DFT results

Formula; Symmetry; Case; lab value; Theory; Remark; Result
YHg; Pm-3m; -; a = 3.68 Å (diffraction); DFT (PBEsol); -; "density 9.755 g/cm³; mean distance to the nearest neighbour 3.175 Å; lattice constant a 3.666 Å; mean distance from the Hg site to its 8 nearest neighbours 3.175 Å"
Mn2NCl; R-3m; -; -; DFT (PBE); not the ground state; magnetic moment 1.4 μB per atom
Mg6Zn2Te7Se; Imm2; -1.5% biaxial strain in the (001) plane; -; HSE06@PBE; -; computed band gap 1.1 eV
Mg2FeVO6; P4/mmm; -; -; DFT (PBEsol); -; "density of states within about 0.2 eV of the Fermi level 0.268 states/eV per atom; spin polarisation near the Fermi level -56.24 %; largest spin moment on one atom 2.059 μB"
rock salt PbS; -; -; a = 5.94 Å (295 K, synchrotron X-ray powder diffraction), density 7.5 g/cm³ (cubic); DFT (PBE); -; "lattice constant a 6.007 Å; density 7.330 g/cm³; mean distance to the nearest neighbour 3.004 Å"
GaAlN2; R3m; +1.5% uniaxial strain along [11-20]; -; PBE0@PBE; -; computed smallest direct gap 4.559 eV
La4Zr3O12; R-3; -1.6% equibiaxial strain in (10-10); -; PET-MAD-S 1.6 (machine-learned potential); -; "energy relative to the unstrained cell 5.238 meV/atom; mean in-plane stress, positive in tension -3.923 GPa"
Bi2RuFeO6; R3; +1.2% uniaxial strain along [0001]; -; DFT (PBEsol); -; magnetic moment 0.4 μB per atom
In4Te2SeS; P3m1; P3m1 order with 0% unlike pairs; -; PET-MAD-S 1.6+D3(BJ) (machine-learned potential); -; energy relative to the P3m1 order with 25% unlike pairs 4.432 meV/atom
WSiGe; P3212; -1.5% axial strain in the [0001] direction; -; r2SCAN+D3(BJ)-ATM; -; volume 14 Å³ per atom
β-InSe; -; -; band gap 1.34 eV (single crystal, 17 K, optical absorption edge); HSE06 hybrid DFT; -; computed band gap 1.0 eV
Ti4C3N; Pm-3m; +0.8% equibiaxial strain in (001); -; GFN1-xTB (tight binding); -; volume 10 Å³ per atom
ZrTa5C6; P-3m1; -; -; DFT (PBEsol); -; formation energy -0.7 eV per atom
Ba2HfS4; I4/mmm; +0.75% equibiaxial strain in (100); -; DFT (PBE); -; volume 28 Å³ per atom
TaNb3O8; Pmmm; -; -; MACE-MPA-0 (machine-learned potential); without LO-TO splitting; highest zone-center phonon 608 cm⁻¹
RhCo2Ni; P3m1; -; -; DFT-LDA; -; "density of states within about 0.2 eV of the Fermi level 1.256 states/eV per atom; mean Fermi velocity 2.662 10⁵ m/s; spin polarisation near the Fermi level -32.69 %; largest spin moment on one atom 1.733 μB"
KNaTa2O6; P4/mmm; -; -; HSE06@PBE; -; computed band gap 4.0 eV
Zr3Si3N8; R3; +1.2% equibiaxial strain in (0001); -; PET-OMAD-S (machine-learned potential); -; "energy relative to the unstrained cell 2.508 meV/atom; mean in-plane stress, positive in tension 2.924 GPa"
ScIn2N3; Cmc21; +1% axial strain in the [001] direction; -; r2SCAN meta-GGA; -; "energy relative to the unstrained cell 0.548 meV/atom; uniaxial stress, positive in tension 1.274 GPa"
CsAsCl4; Cmmm; -; -; DFT-LDA; doubtful; electron effective mass 0.73 electron masses
B4N3P; P-6m2; -; -; HSE06 hybrid DFT; -; computed band gap 0.4 eV
GeTe; -; sheet, +3% biaxial strain in its plane; -; DFT (PBEsol); -; ionization energy 4.5 eV
Zr2Cu; I4/mcm; -; -; DFT (PBEsol); -; "density 7.406 g/cm³; mean distance to the nearest neighbour 2.694 Å; lattice constant a 6.677 Å; lattice constant c 4.949 Å; mean distance from the Cu site to its 10 nearest neighbours 2.738 Å"
Gd2AuSn4; P-4m2; lattice fixed to that of Gd2AuBi4; -; PW91; -; largest spin moment on one atom 7.144 μB
ZB GaAs; -; -1.6% equibiaxial strain in (001); -; PET-OMat-S (machine-learned potential); -; "energy relative to the unstrained cell 4.132 meV/atom; mean in-plane stress, positive in tension -1.743 GPa"
Y2Sc2Al3N7; R-3m; -; -; DFT (PBEsol); doubtful: it includes the strain energy of another functional's geometry; formation energy -1.6 eV per atom
spinel MnIn2O4; -; +0.75% equibiaxial strain in (001); -; DFT (PBE); -; computed smallest direct gap 0.168 eV
Ba6GeSnO2; P4/mmm; -; -; HSE06 hybrid DFT; -; computed band gap 0.0 eV
La2Ag4TlCd; P4/mmm; strained +1.8% in shear between [001] and [110]; -; PET-MAD-S 1.6 (machine-learned potential); -; "energy relative to the unstrained cell 0.350 meV/atom; shear stress 0.231 GPa"
ZrSnO4; C2; +1% equibiaxial strain in (001); -; DFT-LDA; -; computed smallest direct gap 2.520 eV
paratellurite (TeO2); -; -3.6% axial strain in the [110] direction; unstrained TeO2 (α, P41212): optical gap 3.75 eV; HSE06@PBE; -; computed band gap 3.8 eV
InAlMgO4; R3m; -; -; SevenNet-l3i5 (machine-learned potential); -; "elastic constant C44 64.12 GPa; Poisson's ratio (Hill average) 0.321; longitudinal speed of sound in a polycrystal 7.016 km/s; transverse speed of sound in a polycrystal 3.604 km/s; elastic Debye temperature 531.8 K"